HfWTi2Si4 in Pm; PET-OMat-S (machine-learned potential); formation energy -0.58 eV per atom
Ba3Sc2O7 in I4/mmm; DFT-r2SCAN; formation energy -3.01 eV per atom
InGa3TeSeS2 in Cm; SCAN (remark: doubtful: it includes the strain energy of another functional's geometry); formation energy -0.56 eV per atom
Pt2Al3 in P-3m1; DFT-r2SCAN; formation energy -1.10 eV per atom; vs experiment: formation enthalpy = -475 kJ/mol (quoted from the de Boer and Pretorius compilations)
CsRbThPbS4 in P2/m; MACE-MPA-0+D3(BJ) (machine-learned potential); formation energy -1.52 eV per atom
Hf3MoC4 in Pm-3m; DFT-PBEsol; formation energy -0.72 eV per atom
Cu2MnZrS4 in Fmm2; DFT-r2SCAN; formation energy -1.02 eV per atom
La3CaMg2 in P4/mmm; DFT-HSE06 (remark: doubtful: it includes the strain energy of another functional's geometry); formation energy -0.10 eV per atom
Sr4P2BrI in R-3m; PET-OMat-S (machine-learned potential); formation energy -1.57 eV per atom
BeMg3Se4 in R3m; DFT-PBEsol; formation energy -1.04 eV per atom
WGeSi in Cmmm; MS0; formation energy -0.05 eV per atom
CdPb4Te5 in I4/mmm; optB88-vdW (remark: doubtful: it includes the strain energy of another functional's geometry); formation energy -0.39 eV per atom
Nb2S5 in C2/m; DFT-HSE06 (remark: doubtful: it includes the strain energy of another functional's geometry); formation energy -0.71 eV per atom
LiCuZnSnS2Se2 in P1; DFT-r2SCAN; formation energy -0.76 eV per atom
LiPd2Cu9 in P-3m1; DFT (LDA) (remark: doubtful: it includes the strain energy of another functional's geometry); formation energy -0.07 eV per atom
CsPdH3 in P63/mmc; MACE-MPA-0 (machine-learned potential); formation energy -0.26 eV per atom